CaBaF4 (Cmc2_1); r²SCAN; hydrostatic piezoelectric coefficient: 6.3 pC/N; least principal strain coefficient in a field along the polar axis: -9.5 pC/N; largest piezoelectric shear coefficient: 24.1 pC/N; largest coupling of a shear thickness vibration: 5.9 %
LiHf2Re (Fm-3m); r²SCAN; volume: 17.5 Å³/atom
W2SiP (P-6m2); r²SCAN; density: 12.07 g/cm³; energy above competing phases: 75 meV/atom; cohesive energy: 6.25 eV/atom; states at Fermi level: 0.43 per eV per atom
SnAgPm3S7 (P6_3); r²SCAN; static permittivity: 15.8
Hg9Ag2Sb4I8 (P-4); r²SCAN; energy of formation: -0.21 eV/atom
NiWB2 (Pnma), element: Ni; PBEsol, harmonic; lowest optical phonon at Γ (negative if imaginary) by PBEsol: 110 cm⁻¹; highest phonon at Γ without the LO shift by PBEsol: 816 cm⁻¹; lowest phonon among the waves that double the cell (negative if imaginary) by PBEsol: 64 cm⁻¹; most imaginary phonon (negative, or 0 if there is none) by PBEsol: 0 cm⁻¹; top of the phonon spectrum by PBEsol: 832 cm⁻¹; mean phonon frequency by PBEsol: 400 cm⁻¹
MoNbNaO6 (P2_1); r²SCAN; energy of formation: -2.44 eV/atom
AlLa3O (Pm-3m); r²SCAN; density: 5.97 g/cm³; energy above competing phases: -28 meV/atom; cohesive energy: 5.10 eV/atom; states at Fermi level: 0.49 per eV per atom
NaSbS2 (P4122); HSE; calculated band gap: 1.54 eV; vs measured: NaSbS2 (C2/c): optical gap 1.73 eV (at room temperature, by diffuse reflectance, on a powder)
NbCs2SbO6 (P2_1/m); DD-RSH-CAM with spin-orbit coupling; calculated excess of the least direct gap over the band gap by DD-RSH-CAM: 0.13 eV
AgCu3TiSe4 (P-43m), temperature: 600, doping: 21; a constant relaxation time in r2SCAN with spin-orbit coupling; Seebeck coefficient with 10²¹ electrons per cm³ at 600 K from the bands alone: -214 μV/K; Seebeck coefficient with 10²¹ holes per cm³ at 600 K from the bands alone: 155 μV/K
MgTh2Si2 (P4/mbm); GGA-PBEsol; net moment: 0.00 μB/atom
CuCsO (Cmcm); HSE; calculated band gap: 2.20 eV
ZnC2 (P-3m1); r2SCAN+rVV10; volume: 11.4 Å³/atom
HgLi2O2 (I4/mmm); r2SCAN+rVV10; density: 5.97 g/cm³; energy above competing phases: -106 meV/atom; cohesive energy: 3.43 eV/atom
Nb3V4Pd (Im-3m); DFT-LDA; energy of formation: -0.06 eV/atom
Lu4O5S (P-3m1); HSE; calculated least direct gap: 4.38 eV
AlScO3 (R3m), temperature: 300; r²SCAN; share of the heat-carrying phonons' scattering that is by four-phonon collisions at 300 K by the Boltzmann equation in r2SCAN: 5 %; free path beyond which half of the heat is carried at 300 K by the Boltzmann equation in r2SCAN: 56.0 nm
CuAl2SbTe2 (I-4m2); r²SCAN; net moment: 0.00 μB/atom
TiBaS3 (P6_3mc); r2SCAN+rVV10; net moment: 0.00 μB/atom
K2S2O5 (P21/m); r2SCAN+rVV10; volume: 16.9 Å³/atom; vs measured: volume 17.50 Å³/atom (diffraction)
SnTh2ON (I-4m2); r²SCAN; phonon-limited resistivity at 300 K along the best direction in r2SCAN: 30.43 μΩ cm; ratio of the highest to the lowest resistivity by direction in r2SCAN: 78.87; phonon-limited resistivity at 77 K by Ziman's formula in r2SCAN: 10.57 μΩ cm; rise of the phonon-limited resistivity with temperature at 300 K in r2SCAN: 0.34 % per K; Drude lifetime of the electrons at 300 K in r2SCAN: 6.8 fs; plasma energy in r2SCAN: 4.00 eV
CdCN2 (P63/mmc); r²SCAN; net moment: 0.00 μB/atom
Mo5B4C (P-4m2); r²SCAN; calculated band gap: 0.00 eV